compound & symmetry & system & theory & average volume per atom [Å³ per atom] & experiment \\
\hline
La2O3-type U$_2$N$_3$ & - & - & PET-OMat-S (machine-learned potential) & 13.6 & volume 13.82 Å³/atom (diffraction) \\
ordered MnSn$_{0.5}$Ge$_{0.5}$ & I4mm, No. 107 & +1% equibiaxial strain in (001) & r²SCAN & 15.1 & - \\